Calculated properties

PrFe4P12 (space group Im-3) / BEEF-vdW / elastic stiffness constant C$_{33}$ 313 GPa / elastic stiffness constant C$_{44}$ 114 GPa / elastic stiffness constant C$_{66}$ 114 GPa
alpha-FeP$_4$ / BEEF-vdW / formation energy -0.33 eV atom⁻¹
MnV2O4 (space group Fd-3m) / HSE06+D3 (remark: D3 may have made this false) / calculated smallest direct gap 2.64 eV
beta-MnS / HSE06 (remark: without LO-TO splitting) / highest optical phonon frequency at Γ 279 cm-1; vs observed: MnS (rock salt, Fm-3m): highest zone-centre phonon 185 cm⁻¹ (infrared reflectance)
orthorhombic CsPbI$_2$Br (space group #62), on the r2SCAN+rVV10 structure / r²SCAN0 / calculated smallest direct gap 3.23 eV
rock-salt LiCl (space group Fm-3m) / vdW-DF-cx / elastic stiffness constant C$_{33}$ 64.7 GPa / elastic stiffness constant C$_{44}$ 25.5 GPa / elastic stiffness constant C$_{66}$ 25.5 GPa; vs observed: C44 24.95 GPa (B1, single crystal, 298 K, adiabatic)
monoclinic ThC$_2$ / vdW-DF-cx / length of lattice vector a 6.681 Å / b 4.226 Å / lattice parameter c 6.664 Å / crystallographic angle β 103.88 degrees; vs observed: a = 6.691, b = 4.231, c = 6.744 Å (monoclinic C2/c, powder, on the paper's own axes)
monoclinic Re$_4$Si$_7$ (space group #8) / B3LYP / formation energy -0.28 eV atom⁻¹
spinel Co$_3$S$_4$ / B3LYP / spin magnetic moment μ$_S$ on the cobalt atom 2.41 Bohr magnetons
orthorhombic LuFeO$_3$ (space group #62) / vdW-DF2 (remark: in its own antiferromagnetic order) / magnetic moment 0.00 μ_B/atom; vs observed: saturation moment per atom 0.0108 μB (orthoferrite, in a saturating field, weak ferromagnetic moment of canted antiferromagnet)
xenotime YPO$_4$, on the r2SCAN structure / HSE06 / calculated energy band gap 7.81 eV; vs observed: optical gap 8.55 eV (powder, 7 K, exciton peak in VUV luminescence excitation spectrum)
orthorhombic Cd$_4$P$_2$I$_3$ (space group #61) / r²SCAN+rVV10 / length of lattice vector a 12.620 Å / b 12.927 Å / lattice parameter c 12.706 Å; vs observed: a = 12.654, b = 12.89, c = 12.725 Å (diffraction, on the paper's own axes)
hexagonal Cs$_3$As (space group #185) / PBE+D3 / calculated smallest direct gap 0.10 eV
chalcopyrite CdSnP$_2$ (space group #122) / PBE / formation energy -0.12 eV atom⁻¹; vs observed: formation enthalpy -89.8 kJ/mol
orthorhombic Cd$_2$SnO$_4$ (space group #55), on the r2SCAN structure / QSGW with the vertex / calculated smallest direct gap 3.07 eV
Zr2SnC MAX phase (space group P63/mmc) / r²SCAN+rVV10, corrected for spin-orbit coupling / formation energy -0.92 eV atom⁻¹
tetragonal TlInTe$_2$ (space group #140), on the r2SCAN+rVV10 structure / G0W0 from HSE06 / calculated energy band gap 1.26 eV; vs observed: band gap 0.86 eV (indirect)
trigonal BiTeI (space group #156) / r²SCAN-L / length of lattice vector a 4.397 Å / lattice parameter c 7.279 Å; vs observed: a = 4.31, c = 6.83 Å (CdI2 type (C6))
AuTeI (space group P21/c), on the r2SCAN+rVV10 structure / r²SCANh / calculated smallest direct gap 1.53 eV; vs observed: optical gap 0.9 eV (approximate value, spectral reflectance)
orthorhombic ZrGeTe$_4$ (space group #36), on the r2SCAN+rVV10 structure / G0W0 from r²SCAN, plus r²SCAN's shift by spin-orbit coupling / calculated smallest direct gap 0.79 eV
PbB4O7 (space group Pmn21) / optB88-vdW / formation energy -2.45 eV atom⁻¹; vs observed: formation enthalpy -2858 kJ/mol (298 K)
orthorhombic Cr$_2$SiO$_4$ (space group #70) / RPBE / formation energy -1.84 eV atom⁻¹
spinel-type K$_2$Zn(CN)$_4$ / r²SCANh / elastic stiffness constant C$_{33}$ 26.8 GPa / elastic stiffness constant C$_{44}$ 3.6 GPa / elastic stiffness constant C$_{66}$ 3.6 GPa
rhombohedral LiCa$_3$OsO$_6$ (space group #167) / HSEsol / spin magnetic moment μ$_S$ on the osmium atom 1.35 Bohr magnetons; vs observed: ordered moment 2.2 μB (for Os, neutron powder diffraction)
orthorhombic I / r²SCAN0 / length of lattice vector a 7.624 Å / b 4.720 Å / lattice parameter c 9.949 Å; vs observed: a = 4.78, c = 9.77 Å (on the paper's own axes)
orthorhombic GdMnO$_3$ / AM05 / volume per atom 11.2 Å³ per atom; vs observed: volume 11.59 Å³/atom (diffraction)
L21 Ru$_2$MnGa / r²SCAN+rVV10 (remark: in its own antiferromagnetic order) / magnetic moment 0.00 μ_B/atom
CsTmCdTe3 (space group Cmcm) / PBE (remark: 4f levels left out) / calculated energy band gap 1.56 eV; vs observed: band gap 2.01 eV (orthorhombic)
alpha-ZrSi (space group Pnma) / vdW-DF2 / length of lattice vector a 7.164 Å / b 3.859 Å / lattice parameter c 5.404 Å; vs observed: a = 6.993, b = 3.784, c = 5.3 Å (powder, Debye-Scherrer XRD, on the paper's own axes)
ilmenite-type MnTiO$_3$ / revPBE+D3 (remark: D3 may have made this false) / length of lattice vector a 5.146 Å / lattice parameter c 14.278 Å; vs observed: a = 5.138 Å (ilmenite, 298 K)
zinc-blende CuCl (space group F-43m) / r²SCANh / TO(Γ) frequency 158 cm-1; vs observed: zone-centre TO phonon 172 cm⁻¹ (zincblende, probably at 40 K, Raman)
rock-salt AgF / PBE+D3 / formation energy -0.87 eV atom⁻¹; vs observed: formation enthalpy -204.6 kJ/mol (298 K)